Simulation summary

Measurements on EuS (Fm-3m) find a volume of 26.58 Å³/atom (diffraction). With r2SCAN+rVV10, we obtain for rock-salt EuS an atomic volume of 24.8 Å3/atom. Calculations on orthorhombic CaBeF4 (space group Cmcm) with r2SCAN0 yield a theoretical electronic band gap of 11.46 eV. Calculations on WReB (space group Fmmm) with r²SCAN yield a density ρ of 17.78 g cm⁻³, a formation energy with respect to competing phases of 49 meV per atom, an atomisation energy per atom of 7.48 eV atom⁻¹ and a density of states at the Fermi level of 0.56 per eV per atom. Calculations on hexagonal SrHSeI (space group P6_3mc) with r2SCAN+rVV10 yield an atomic volume of 31.3 Å3/atom. With r²SCAN, we obtain for rhombohedral Re2B3 (space group R3m) a formation enthalpy of -0.38 eV atom⁻¹. Calculations on PaPtSn (space group F-43m) with r²SCAN yield a net magnetization of 0.33 μB per atom. Calculations on orthorhombic Mn3RhPd2As3 (space group Amm2) with r²SCAN yield a shear modulus of elasticity of 31.8 GPa and a modulus of elasticity of 87.6 GPa. With GGA-PBE, we obtain for tetragonal Cs5GdTe4 (space group I-4) a net magnetization of 0.70 μB per atom. Calculations on rhombohedral La2CdThO6 (space group R-3m) with HSE06 yield an atomic volume of 17.4 Å3/atom. Calculations on rhombohedral Cu2V3Cl8 (space group R-3m) with r2SCAN+rVV10 yield a formation enthalpy of -1.40 eV atom⁻¹. Calculations on monoclinic MnV2O5 (space group C2/c) with r2SCAN+U yield a formation enthalpy of -2.38 eV atom⁻¹. With r²SCAN, we obtain for orthorhombic AgHgSI (space group P222_1) a formation enthalpy of -0.25 eV atom⁻¹. With r²SCAN, we obtain for trigonal Li2Cr2O7 (space group P-31m) a density ρ of 2.55 g cm⁻³ and an atomisation energy per atom of 4.70 eV atom⁻¹. With GGA-PBE, we obtain for monoclinic YCo2B6 (space group C2/m) a net magnetization of 0.00 μB per atom. With r²SCAN, we obtain for rhombohedral Hf3Ta2 (space group R-3m) a density ρ of 14.70 g cm⁻³, an atomisation energy per atom of 6.82 eV atom⁻¹ and a density of states at the Fermi level of 1.63 per eV per atom. With GGA-PBE, we obtain for tetragonal Gd2S3 (space group P-4m2) a net magnetization of 0.00 μB per atom. With r²SCAN, we obtain for tetragonal SrCaRu4As4 (space group P4/mmm) an atomic volume of 19.0 Å3/atom. With r2SCAN+rVV10, we obtain for Ba3Sr2Cl9 (space group P-4) (no spin) a density ρ of 3.49 g cm⁻³ and an atomisation energy per atom of 4.42 eV atom⁻¹. With r²SCAN, we obtain for tetragonal Ba3Sr4Pd (space group I4/m) an atomic volume of 52.2 Å3/atom. With r2SCAN+U, we obtain for FeAlMoO4 (space group Imma) a theoretical electronic band gap of 2.54 eV. With GGA-PBE, we obtain for hexagonal Sc6TiIn (space group P-6m2) a largest site-resolved magnetic moment of 0.57 Bohr magnetons, a spontaneous magnetization of 0.12 T, a spin polarization ratio at the Fermi energy (absolute value) of 3 % and an E(lowest non-FM order) − E(FM) of 3 meV per magnetic atom. With r²SCAN, we obtain for tetragonal Ir3CuSn4 (space group I-42m) a theoretical electronic band gap of 0.00 eV. Calculations on hexagonal YNi3B2 (space group P6/mmm) with r²SCAN yield a formation enthalpy of -0.46 eV atom⁻¹. Calculations on Mn5ZrSi8O24 (space group P2) with r2SCAN+U+rVV10 yield an atomic volume of 11.4 Å3/atom. Calculations on tetragonal Y2V2O3S2 (space group I4/mmm) with r2SCANh yield a theoretical minimum direct energy gap of 1.77 eV and a density ρ of 4.89 g cm⁻³. With r2SCAN+rVV10, we obtain for orthorhombic TlAuS (space group Pmma) a density ρ of 9.29 g cm⁻³ and an atomisation energy per atom of 3.37 eV atom⁻¹. Measurements on Cs2PtCl6 (Fm-3m) find a volume of 29.41 Å³/atom (diffraction). With GGA-PBE, we obtain for cubic Cs2PtCl6 (space group Fm-3m) an atomic volume of 33.0 Å3/atom. When CoUO4 (Imma) is measured, the volume is 12.23 Å³/atom (diffraction). With r2SCAN+U, we obtain for orthorhombic CoUO4 (space group Imma) an atomic volume of 12.3 Å3/atom. With r2SCAN+rVV10, we obtain for orthorhombic Hg2PtSe2 (space group Pbam) an atomic volume of 22.5 Å3/atom. Calculations on MgInAlF6 (space group F-43m) with HSE06 yield a theoretical electronic band gap of 4.75 eV. With r²SCAN, we obtain for hexagonal MgMn6Sn4As2 (space group P6/mmm) a formation enthalpy of -0.13 eV atom⁻¹. With GGA-PBE, we obtain for tetragonal LaPtSi (space group I4_1md) a density ρ of 8.96 g cm⁻³, an atomisation energy per atom of 5.92 eV atom⁻¹ and a density of states at the Fermi level of 0.66 per eV per atom.